Calculated properties

HSE06 gives cubic IrMgNiZr (space group F$\bar{4}$3m, cubic) an incompressibility of 159 GPa. PBEsol gives rhombohedral ordered Mg$_{0.2}$Hg$_{0.2}$Zn$_{0.6}$Se (space group R3m, rhombohedral) an incompressibility of 57 GPa. rVV10 gives trigonal Re$_{3}$S$_{6}$Te$_{2}$W (space group P3m1, trigonal) an incompressibility of 41 GPa. r2SCAN predicts that monoclinic Al$_{2}$GaN$_{2}$P (space group P2$_{1}$, monoclinic) has an incompressibility of 154 GPa. HISS predicts that orthorhombic MgO$_{6}$Ta$_{2}$ (space group Amm2, orthorhombic) has an incompressibility of 64 GPa. As measured, MgO6Ta2 (P42/mnm) has a bulk modulus of 205.8 GPa (powder, high-pressure synchrotron X-ray diffraction). PBEsol gives AlGa3P2Bi2 (space group C2) an incompressibility of 60 GPa. PBEsol predicts that orthorhombic As$_{2}$Fe (space group Pnnm, orthorhombic) (pressurized to 4 GPa) has an incompressibility of 178 GPa. BEEF-vdW predicts that cubic AuCaPSr (space group F$\bar{4}$3m, cubic) has an incompressibility of 45 GPa. PBEsol gives monoclinic AlAsB$_{2}$GaP$_{3}$ (space group Pm, monoclinic) an incompressibility of 105 GPa. PET-OMAD-S (machine-learned potential) gives rhombohedral Cu$_{3}$Si$_{2}$ (space group R$\bar{3}$m, rhombohedral) an incompressibility of 130 GPa. PBEsol predicts that Ca3CdO4 (space group Pmmm) has an incompressibility of 121 GPa. HSE06 predicts that NbPtGe (space group P63mc) has an incompressibility of 191 GPa. MACE-MPA-0 (machine-learned potential) predicts that tetragonal CoMnSe$_{4}$Zn$_{2}$ (space group P$\bar{4}$2m, tetragonal) (remark: doubtful: it relaxed to a cell whose proportions differ from the given one's by over 8%) has an incompressibility of 24 GPa. PBEsol predicts that orthorhombic Si$_{2}$TaTiW$_{2}$ (space group Fmm2, orthorhombic) has an incompressibility of 240 GPa. PBEsol gives Rb2ThAu2Te4 (space group C2/m) an incompressibility of 18 GPa. PET-MAD-S 1.6 (machine-learned potential) gives monoclinic ordered CuAlS$_{1.5}$Te$_{0.5}$ (space group C2, monoclinic) an incompressibility of 73 GPa. PBEsol gives rhombohedral Ag$_{3}$BiK$_{3}$P (space group R3m, rhombohedral) an incompressibility of 24 GPa. PBEsol predicts that orthorhombic ordered InP$_{0.2}$As$_{0.4}$Sb$_{0.4}$ (space group Imm2, orthorhombic) has an incompressibility of 51 GPa. PBEsol predicts that TiCu4 (space group I4/m) has an incompressibility of 163 GPa. PBEsol gives Cd2MgZn3S2Se4 (space group P1) an incompressibility of 61 GPa. PBEsol predicts that SrCuAgSiSSe3 (space group P1, triclinic) has an incompressibility of 43 GPa. PET-OMat-S (machine-learned potential) predicts that HfCuAl5 (space group P4/mmm) has an incompressibility of 95 GPa. PET-MAD-S 1.6 (machine-learned potential) gives Mg2PtAg (space group Cmmm) an incompressibility of 93 GPa. PBEsol gives trigonal N$_{4}$RuTa$_{3}$ (space group P$\bar{3}$m1, trigonal) an incompressibility of 347 GPa.